Calculated properties

C5H5NTe3 in P-1, triclinic by r²SCAN+D3(BJ) => calculated smallest direct gap 0.618 eV
ZnS in P3m1 by MVS => calculated smallest direct gap 3.377 eV; vs measured: ZnS (sphalerite, F-43m): band gap = 3.7 eV (0 K)
C4H6N6S3 in C2/c, monoclinic by PBE0 => calculated smallest direct gap 3.522 eV
MoH3F3 in R3m, rhombohedral, at 8 gigapascals by GW (G0W0 from PBE) => calculated smallest direct gap 5.133 eV
C30H36Br2N2O4 in P-1, triclinic, at 1 gigapascals by HSE06+D3(BJ) => calculated smallest direct gap 2.620 eV
B1 InN, at 1 gigapascals by rSCAN => calculated smallest direct gap 1.372 eV; vs measured: InN (P63mc) at ambient pressure: band gap = 0.7 eV (photoluminescence)
C5H3I2N in Fmm2, orthorhombic by HSE06+D3 => calculated smallest direct gap 4.530 eV
ilmenite CdSnO3 in R-3, rhombohedral by B1WC => calculated smallest direct gap 2.628 eV; vs measured: band gap = 3.07 eV (ilmenite)